{"compound": "Cu₁₆Zn₈Sn₇WS₃₂", "space_group": "I-4", "method": "r²SCAN", "remark": "the magnetic order is undecided", "net spin moment [Bohr magnetons per atom]": 0.03}
{"compound": "Pb8Sn7IrTe16", "space_group": "Cm", "system": "(010) surface", "method": "r²SCAN+rVV10", "E_surf [J/m2]": 0.40}
{"compound": "Cd₂SiS₄", "space_group": "I-4", "method": "a hybrid's calculation of manganese's light (HSE06 ΔSCF on r²SCAN+U's structure, scaled to measurement)", "Mn²⁺ emission energy [eV]": 2.033}
{"compound": "GaAsTe", "space_group": "Pnma", "method": "vdW-DF3-opt2", "net spin moment [Bohr magnetons per atom]": 0.00}
{"compound": "Bi3ScNb12O36", "space_group": "Cm", "method": "r²SCANh", "calculated bandgap energy [eV]": 3.46}
{"compound": "orthorhombic BiSbSe₃", "method": "r²SCAN+D4", "degree of elongation of the equilibrium particle shape": 1.13, "equilibrium morphology flatness": 1.72, "dominant facet family's share of the equilibrium crystal shape (ECS) area [%]": 33, "⟨γ⟩_Wulff [J/m2]": 0.29, "energy of formation for a particle 5 nanometres in size [eV per atom]": -0.284, "sphericity of the Wulff shape": 0.85}
{"compound": "Bi₇GeRu₁₆O₄₈", "space_group": "P-31m", "method": "r²SCAN", "V/N [Å³/atom]": 12.3}
{"compound": "MnMoO4", "space_group": "P-1", "system": "(010) surface", "method": "r²SCAN+U", "ionization potential (IP) [eV]": 5.93}